Calculated properties

MVS gives inverse Heusler AlCoMn2 a largest single-site spin moment (m_max) of 3.522 μ_B.

PBEsol+U predicts that cubic perovskite Cl3KMn (at 4 GPa) has a largest single-site spin moment (m_max) of 4.455 μ_B. When Cl3KMn (α, Pnma) at ambient pressure is measured, the ordered moment is 4.6 μB (for Mn).

PBEsol+U predicts that bismuth thallium iron oxide (BiTl2FeO6) [R3] (remark: not the ground state) has a largest single-site spin moment (m_max) of 4.126 μ_B.

HSEsol predicts that Ba3Tb2O5Cl2 [I4/mmm] (+1.2% biaxial strain in the (110) plane) has a largest single-site spin moment (m_max) of 5.858 μ_B.

r2SCAN meta-GGA predicts that lithium lanthanum iron oxide (LiLa2FeO6) [R-3] (uniaxial [0001] strain of +1.5%, laterally clamped) (remark: not the ground state) has a largest single-site spin moment (m_max) of 2.475 μ_B, an energy relative to the unstrained structure of 2.049 meV/atom and a σ (uniaxial, tension positive) of 3.835 GPa.

r²SCAN+D3(BJ) gives C12H12Br2Cl2CuN2 [P-1] (biaxially strained by -1.5% in the (001) plane) a largest single-site spin moment (m_max) of 0.544 μ_B.

r2SCAN meta-GGA predicts that RuAg2Cu3 intermetallic [P3m1] (biaxially strained by +2.4% in the (0001) plane) (remark: doubtful) has a largest single-site spin moment (m_max) of 1.084 μ_B.

DFT-LDA gives neptunium boride (NpB6) [P4/mmm] a largest single-site spin moment (m_max) of 3.507 μ_B.

HSE06 hybrid DFT predicts that potassium ruthenium bismuth oxide (KRuBi2O6) [R3] (biaxially strained by -1.2% in the (0001) plane) has a largest single-site spin moment (m_max) of 2.032 μ_B.

r2SCAN meta-GGA predicts that HfCrRuAl intermetallic [F-43m] (ferromagnetic alignment) has a largest single-site spin moment (m_max) of 3.049 μ_B.

HSE06 hybrid DFT gives HfS2Se2V [C2/m] a largest single-site spin moment (m_max) of 1.576 μ_B.

HSE06 hybrid DFT gives calcium iron molybdenum oxide (Ca2FeMoO6) [Fm-3m] a largest single-site spin moment (m_max) of 0.009 μ_B. Measurements on Ca2FeMoO6 (P21/c) find an ordered moment of 4 μB (for Fe, neutron diffraction).

PBE0 predicts that BaCrPO6 [P312] has a largest single-site spin moment (m_max) of 0.997 μ_B.

DFT-LDA gives sodium actinium ruthenium selenide (NaAc2RuSe6) [Fm-3m] (remark: not the ground state) a largest single-site spin moment (m_max) of 0.669 μ_B.

DFT (PBEsol) predicts that calcium nickel manganese oxide (Ca3NiMnO6) [R-3c] (biaxially strained by -2.4% in the (11-20) plane) (remark: not the ground state) has a largest single-site spin moment (m_max) of 2.545 μ_B, a median energy of optical excitations of 5.809 eV, an energy relative to the unstrained structure of 12.23 meV/atom and an average in-plane stress (tensile positive) of -7.252 GPa. Experimentally, unstrained Ca3NiMnO6 (R-3c) has an ordered moment of 2.2 μB (for Mn, neutron powder diffraction).

HSEsol gives zirconium manganese sulfide (Zr2MnS4) [Fd-3m] (FM state) a largest single-site spin moment (m_max) of 4.254 μ_B.